orthorhombic BIn2Ir2 (Immm) by r²SCAN => cell volume per atom 16 Å3/atom
orthorhombic GaH2K (Cmcm) by LDA => cell volume per atom 16 Å3/atom
monoclinic Ag2Pb2Se3 (C2/m) by r2SCAN+SOC => cell volume per atom 27 Å3/atom
ScInS2 (R3m), -3.6% biaxial strain in the (0001) plane by r²SCAN => cell volume per atom 21 Å3/atom
Pb3MgGeTe5 (R3m) by HSE06 => cell volume per atom 31 Å3/atom
AgSbSn (Pmc21) by PBEsol => cell volume per atom 24 Å3/atom
monoclinic gallium(III) sulfide, -1.5% axial strain in the [010] direction by PBEsol => cell volume per atom 21 Å3/atom [experimental value: unstrained Ga2S3 (Cc): volume = 21.34 Å³/atom (294 K, diffraction)]
rhombohedral ordered Ge0.125Si0.875C (R3m) by PBEsol => cell volume per atom 11 Å3/atom